wolframite indium tantalate (No. 13) was studied in HSE06, of the electrons alone, at long wavelengths, where its birefringence magnitude equals 0.075 and its RI equals 2.058.

rhombohedral Hf8C4N (No. 166) was studied in DFT-r2SCAN, where its G-modulus equals 88 GPa and its Young's modulus equals 224 GPa.

A (001) slab of tetragonal Nb2Te (No. 129) was studied in the study of adsorption in HSE06 (starting from r2SCAN's structures), where its ΔE_H* (HSE06) equals 0.17 eV, its ΔE_N* (HSE06) equals 1.20 eV and its hydrogen adsorption energy minus nitrogen adsorption energy with the HSE06 hybrid functional equals -1.03 eV.

A (121) slab of orthorhombic LuAP (No. 62) was studied in r2SCAN+rVV10, where its E_vac − E_VBM equals 6.67 eV.

Within DFT-r2SCAN, SrGeO3 (Pm-3m) is found to have a K_0 of 193 GPa. Experimentally, SrGeO3 (Pm-3m) has a bulk modulus of 203 GPa (powder, synchrotron X-ray diffraction at 22-55 GPa).

Within DFT-r2SCAN, the (11-2) surface of KAg15Al16Te8Se24 (P1) is found to have a surface energy per unit area of 0.40 J/m².

Within DFT-r2SCAN, hexagonal NbLaN2 (No. 194) is found to have a K_0 of 214 GPa.

zinc metagermanate ilmenite was studied in r2SCAN+rVV10, where its ΔH_f equals -1.82 eV/atom.

Within DFT-r2SCAN, a (101) slab of tetragonal Sn4Cu9Ba (No. 140) is found to have a surface energy per unit area of 1.10 J/m².

Within DFT-r2SCAN, GdRhTe (F-43m) is found to have a K_0 of 103 GPa.

Within LDA against the same mixture relaxed again, orthorhombic In2BaSb4 (No. 62) (compare: mixture) is found to have a formation energy with respect to competing phases (LDA) of -6 meV per atom.

Within DFT-r2SCAN, a neutral vacancy on the platinum sublattice (VPt) in orthorhombic GaPtCa (No. 62) is found to have a ΔM_tot per vacancy of 0.00 μ_B.

ZnPSeS2 (C2/m) (start: HSE06) was studied in G0W0@HSE06 with spin-orbit coupling, where its computed band-gap energy equals 3.32 eV.

triclinic Mg7WO16 (No. 1) was studied in DFT-r2SCAN, where its K_0 equals 128 GPa.

Within DFT-r2SCAN, orthorhombic CoScSi (No. 62) is found to have an elongation of the Wulff shape of 1.24, a flatness of the equilibrium crystal shape of 1.035, a fraction of the Wulff shape covered by the predominant {hkl} family of 37 %, a weighted surface energy of the Wulff shape of 1.83 J/m², an energy of formation of a 5 nm nanocrystal of -0.571 eV/atom and a sphericity of the equilibrium crystal shape of 0.93.

hexagonal SnPdCe (No. 189) was studied in DFT-r2SCAN (remark: the magnetic order is undecided), where its site magnetic moment (max.) equals 1.00 μ_B, its μ_0M equals 0.00 T, its spin polarization ratio at the Fermi energy (absolute value) equals 0.00 % and its lowest energy among non-FM spin configurations, referenced to FM equals 0.0 meV per magnetic atom.

Within DFT-HSE06, orthorhombic ordered Sn0.5Ge0.5O2 (No. 65) (remark: or more) is found to have a minimum same-k energy spacing from the lowest conduction band to the next near the conduction band minimum in HSE06 of 3 eV.

Within DFT-r2SCAN, tetragonal CoTbSi (No. 129) (remark: 4f moments left out) is found to have a site magnetic moment (max.) of 0.91 μ_B, a μ_0M of 0.00 T, a spin polarization ratio at the Fermi energy (absolute value) of 0.00 % and a lowest energy among non-FM spin configurations, referenced to FM of -15 meV per magnetic atom.

Within DFT-r2SCAN, monoclinic CdMg5S6 (No. 12) is found to have an ε_∞ (r2SCAN) of 5.28.

orthorhombic GaMg2AsN4 (No. 31) was studied in DFT-r2SCAN, where its K_0 equals 156 GPa.

Within DFT-r2SCAN, SrY7Mo8F48 (R-3) is found to have a ρ_calc of 3.40 g/cm³, an E_compound − E_competing phases of 57 meV per atom, a cohesive energy of 5.29 eV/atom and a density of states at the Fermi level of 0.31 per eV per atom.

Within DFT-r2SCAN, cubic VCo2Ge (No. 225) is found to have a net magnetization of 0.75 μB per atom.

Within r2SCAN, against HSE06's band edges, a beryllium substitutional on aluminum (BeAl) in tetragonal Al4C2SeS (No. 82) is found to have an acceptor ionization energy of 0.62 eV and a trap depth of the deepest defect level, relative to the nearest band edge of 0.62 eV.

orthorhombic Al2InN3 (No. 36) was studied in DFT-r2SCAN, where its m_h* along the heaviest direction equals 2.93 m_0, its energy separation between the highest and second-highest valence bands at the VBM k-point equals 0.06 eV, its minimum energy spacing between the highest and second-highest valence bands near the band edge equals 0.00 eV and its splitting between the spin-up and spin-down valence band maxima equals 0.00 eV.

Within G0W0@r2SCAN (with r2SCAN's spin-orbit coupling added), monoclinic Bi2O6S (No. 15) is found to have a computed min. direct gap (G0W0, incl. SOC) of 4.35 eV and a computed energy of the minimum direct gap above E_g in G₀W₀ with SO coupling of 0.40 eV.

Within DFT-r2SCAN, a (211) slab of tetragonal ordered In0.75Ga0.25P (No. 121) is found to have a surface energy per unit area of 0.88 J/m².

tetragonal TlNaTe (No. 129) was studied in r2SCAN+rVV10, where its volume equals 31.7 A^3/atom.

Within r2SCAN+U, popovite (Cu5O10As2) is found to have a G-modulus of 40 GPa and a Young's modulus of 101 GPa.

HfSnO4 (Cmmm) was studied in the study of doping limits (r2SCAN, against HSE06's band edges), where its depth of the n-type pinning level below the bottom of the conduction band equals -0.37 eV and its p-type doping limit above the VBM equals 0.64 eV.

Within DFT-r2SCAN, a (121) slab of orthorhombic Rh3CaSi2 (No. 74) is found to have a work function Φ of 4.31 eV.

Within DFT-r2SCAN, cubic Ta3ZrSi4 (No. 221) (spin polarisation off) is found to have a ΔH_f of -0.20 eV/atom.

rhombohedral Ga2Sr3O6 (No. 167) (pH: 7) was studied in a Pourbaix diagram (r2SCAN, with tabulated energies of ions and oxides), where its thermodynamic driving force for aqueous decomposition at pH 7 and a potential of 1.23 V equals 0.48 eV/atom, its atomic fraction lost to dissolution or gas evolution at pH 7 and 1.23 V (excluding O and H) equals 60 % and its volume ratio of oxygen-containing solid products to the parent phase at pH 7 and 1.23 V equals 0.3.